DFT results

Compound & Space group & Case & Theory & Theoretical energy gap [eV] & measured \\
\hline
As2LaRh2 & P4/nmm, tetragonal & under biaxial strain of -1.5% in the (001) plane & PW91 & 0.00 & unstrained As2LaRh2 (tetragonal CaBe2Ge2-type, P4/nmm): band gap 0 eV (metallic, no gap) \\
NaSSeTi & Pmm2, orthorhombic & - & DFT (LDA) & 0.00 & - \\
rock-salt barium selenide & Fm-3m, cubic & under biaxial strain of -0.75% in the (001) plane & DFT-PBEsol & 1.73 & unstrained BaSe (Fm-3m): band gap 3.58 eV \\
GeRu2Si & Pmc21, orthorhombic & in the Ni2GeSi lattice & DFT-PBEsol & 0.00 & unstrained RuSi0.5Ge0.5 (alloy, P213): band gap 0.2 eV (electrical transport) \\
N6Nb3Ta2Zr & Cm, monoclinic & ε_[001] = +1.5%, uniaxial & DFT-PBEsol & 0.00 & - \\
alpha-quartz SiO2 & P3221 & +2.4% uniaxial strain along [0001], other dimensions held & HSE06@PBE & 7.61 & unstrained SiO2 (quartz, P3121): band gap 9.0 eV (approximate) \\
Al2BeP2S & P-6m2, hexagonal & in the BeSc2P2S lattice & DFT-PBE & 0.39 & - \\
CdS2Zn & P-4m2, tetragonal & (001)-plane biaxial strain: +2.25%, cell clamped out of plane & HSE06@PBE & 2.38 & - \\
tetragonal palladium sulfide & - & at p = 6 GPa & HSE03 & 0.69 & PdS (P42/m) at ambient pressure: band gap 1.6 eV \\
ZnBC & P-6m2 & - & DFT-PBE & 0.00 & - \\
Pb4Zn2SeTe5 & Pm & -2.4% biaxial strain in the (010) plane & HSE06@PBE & 0.96 & - \\
NbO2F & Amm2 & - & PBE0 & 3.87 & NbO2F (ReO3 type, Pm-3m): optical gap 3.1 eV (diffuse reflectance) \\